DFT results

Crystal & Space group & experimental value & Functional & Remark & Result \\
\hline
orthorhombic Y-Au compound YAu$_{3}$ & Pmmn & - & revPBE+D3 & - & heat of formation -0.72 eV/atom \\
triclinic Ag$_{6}$Mo$_{10}$O$_{33}$ (silver molybdenum oxide) & P$\bar{1}$ & static permittivity = 14 (ceramic, microwave frequency, sintered at 500 °C) & r2SCAN+rVV10 & - & low-frequency dielectric constant 16.3 \\
monoclinic CdNa$_{2}$Ge$_{2}$S$_{6}$ & Cc & volume = 23.99 Å³/atom (296 K, diffraction) & vdW-DF2 & - & cell volume per atom 26.1 Å3/atom \\
orthorhombic Sr$_{2}$Bi$_{2}$O$_{5}$ (strontium bismuth oxide) & Pnma & a = 14.307 Å (powder XRD, on the paper's own axes) & r2SCAN0 & - & a 14.364 Å; lattice parameter b 6.149 Å; c-axis lattice parameter 7.632 Å \\
2H-SnS2 & P-3m1 & smallest direct gap = 2.88 eV (CdI2 type (C6), direct transition, optical absorption) & r2SCAN0 & - & calculated lowest direct bandgap 3.72 eV \\
wolframite-type magnesium wolframate & - & - & r2SCANh & - & maximum phonon frequency at Γ with the non-analytical term correction 942 cm⁻¹ \\
hexagonal Sc$_{5}$Ge$_{3}$ (scandium germanide) & P6$_{3}$/mcm & - & HSE06+D3 & - & cell volume per atom 19.1 Å3/atom \\
β-selenium(IV) chloride & - & volume = 27.18 Å³/atom (diffraction) & PBE+D3 & - & cell volume per atom 27.4 Å3/atom \\
cubic Pd-Mn-Sn compound Pd$_{2}$MnSn & Fm$\bar{3}$m & volume = 16.25 Å³/atom (diffraction) & vdW-DF-cx & - & cell volume per atom 15.9 Å3/atom \\
Cs2HgSn3Se8 & P212121 & band gap = 1.96 eV (orthorhombic) & HSE06, corrected for spin-orbit coupling & - & calculated lowest direct bandgap 2.12 eV \\
BaCu2GeS4 & P3121 & band gap = 2.47 eV (powder) & HSEsol & - & calculated band gap E$_{g}$ 2.50 eV \\
orthorhombic BaHgSe$_{2}$ (barium mercury selenide) & Pmc2$_{1}$ & a = 4.358, b = 14.881, c = 7.59 Å (153 K, diffraction, on the paper's own axes) & vdW-DF2 & - & a 4.531 Å; lattice parameter b 15.598 Å; c-axis lattice parameter 7.920 Å \\
cubic ZnS$_{2}$ (zinc disulfide) & Pa$\bar{3}$ & - & HSE06 hybrid DFT & - & heat of formation -0.48 eV/atom \\
orthorhombic La-Ni compound LaNi & Cmcm & a = 3.907, b = 10.81, c = 4.396 Å (on the paper's own axes) & r2SCANh & - & a 3.797 Å; lattice parameter b 11.077 Å; c-axis lattice parameter 4.338 Å \\
BGO (bismuth orthogermanate) & - & refractive index = 2.15 (mean index) & revPBE & of the electrons alone, at long wavelengths & real part of the refractive index 2.10; linear birefringence 0.000 \\
LiV3O8 & P21/m & - & DFT (PBEsol) & - & calculated band gap E$_{g}$ 1.59 eV \\